First-principles data

| crystal | space group | system | method | remark | result | experiment |
|---|---|---|---|---|---|---|
| Ba2O5Sc2 | C2/m, monoclinic | - | HSE06+BSE | - | lowest direct exciton binding energy 0.809 eV; energy of the lowest optically active exciton 4.799 eV; 589 nm refractive index with excitonic contributions included 2.022 | - |
| Si2SSe3 | C2/m | C2/m order with 50% unlike pairs | PET-MAD-S 1.6+D3(BJ) (machine-learned potential) | - | formation energy -0.58 eV per atom | - |
| Be2Zn3S5 | R3m | - | r2SCAN | - | crystal density 3.549 g/cm3; mean NN distance 2.205 Å; unit-cell parameter a 3.666 Å; c lattice constant 45.16 Å; mean bond length between the S site and its 4 nearest neighbours 2.251 Å | - |
| A15 V3Pt | Pm-3n | - | r2SCAN | - | average volume per atom 13.7 Å^3/atom | volume 13.95 Å³/atom (diffraction) |
| Cd2MgSSe2 | P-3m1, trigonal | - | PBEsol | - | average volume per atom 20.8 Å^3/atom | - |
| C2H5N7O4 | P21/c | - | rVV10 | without LO-TO splitting | highest phonon wavenumber at q = 0 (without LO–TO splitting) 3297 cm-1 | - |
| LaPbPd | P-6m2, hexagonal | - | TPSS | - | formation energy -0.68 eV per atom | - |
| Y2Ni3MnGe4 | P-4m2 | - | r2SCAN | - | unit-cell parameter a 4.034 Å; c lattice constant 10.02 Å; crystal density 7.123 g/cm3; mean NN distance 2.520 Å; distance from yttrium to the closest atom in its first coordination shell 3.075 Å; first-shell Y bond distance (max.) 3.280 Å | - |
| AuCu5 | Pmmn, orthorhombic | +0.75% axial strain in the [001] direction | r2SCAN | - | first-shell Au bond distance (max.) 2.667 Å; strain averaged over the two transverse directions -0.266 % | - |
| C6H18B3Cl6N3Pb3 | R3c, rhombohedral | - | SevenNet-0+D3(BJ) (machine-learned potential) | - | average volume per atom 13.5 Å^3/atom | - |
| Be2Cd3Se4Te | Imm2, orthorhombic | - | PBEsol | - | formation energy -0.54 eV per atom | - |
| CNb2S MAX phase | - | - | PBEsol | - | mean density of states in a window of roughly ±0.2 eV centred on E_F 0.419 states/eV per atom | - |